Q: What does SCAN give for trigonal AuYSe₂ (#156) (in the AuBiSe₂ lattice)?
A: The calculated E_gap is 0.00 eV.

Q: What does hybrid DFT (HSE06) give for orthorhombic Sc₃AlN₄ (#47)?
A: The calculated E_gap is 1.33 eV.

Q: What does HSE06@PBE give for trigonal CsInI₂ (#164)?
A: The calculated E_gap is 2.99 eV.

Task: estimate the HSE06+D4 result for delafossite AgInO₂ ((10-10) in-plane biaxial strain of -1.2%).
Answer: calculated E_gap 1.68 eV
As measured, unstrained AgInO2 (3-layer polytype, R-3m) has a band gap of 2.05 eV (powder, diffuse reflectance).

Q: What does DFT (PBE) give for Sn3Si5 (C2/c) (-2.4% uniaxial strain along [100])?
A: The calculated E_gap is 0.40 eV.

Q: What does DFT-LDA give for orthorhombic ZnGeN₂ (#33) ((001) in-plane biaxial strain of +1.5%)?
A: The calculated E_gap is 1.92 eV.
Experiment gives unstrained ZnGeN2 (Pna21) a band gap of 3.2 eV (powder, diffuse reflectance at room temperature).

Q: What does HSE06@PBE give for ilmenite-type MgGeO₃ (#148) (uniaxial ε_[11-20] = +1.5%, ε⊥ = 0)?
A: The calculated E_gap is 5.85 eV.
In the lab, unstrained MgGeO3 (Pbca) shows an optical gap of 5.68 eV (polycrystal, 295 K, diffuse reflectance).

Q: What does HSEsol give for a sheet of BiSbSeTe2?
A: The calculated E_gap is 1.06 eV.

Q: What does LAK give for rock salt TiN (#225) ((110) in-plane biaxial strain of +2%)?
A: The calculated E_gap is 0.00 eV.
As measured, unstrained TiN (rock-salt (B1), Fm-3m) has a band gap of 0 eV (a metal, no gap).

Q: What does DFT (PBE) give for monoclinic InAl₃O₆ (#6)?
A: The calculated E_gap is 1.64 eV.

Q: What does DFT (PBE) give for TiRuTe (F-43m) (+1.5% biaxial strain in the (111) plane)?
A: The calculated E_gap is 0.64 eV.

Task: estimate the DFT (r2SCAN) result for orthorhombic Mn₂FePtNi₄ (#25) ((010) in-plane biaxial strain of -3%).
Answer: calculated E_gap 0.00 eV

Q: What does HSE06@PBE give for hexagonal LiIO₃ (#173)?
A: The calculated E_gap is 4.96 eV.
Experiment gives it a band gap of 4.0 eV (298 K).

Q: What does HSE06@PBE give for rhombohedral Al₂O₃ (#160) ([0001] axis strained uniaxially by -2.4%)?
A: The calculated E_gap is 6.04 eV.
When unstrained Al2O3 (phase not stated) is measured, the band gap is 8.8 eV.

Task: estimate the hybrid DFT (HSE06) result for monoclinic ZrHf₃O₈ (#12) (at a pressure of 6 GPa).
Answer: calculated E_gap 5.60 eV

Task: estimate the PBEsol0 result for defect chalcopyrite CdAl₂Te₄ (#82).
Answer: calculated E_gap 2.94 eV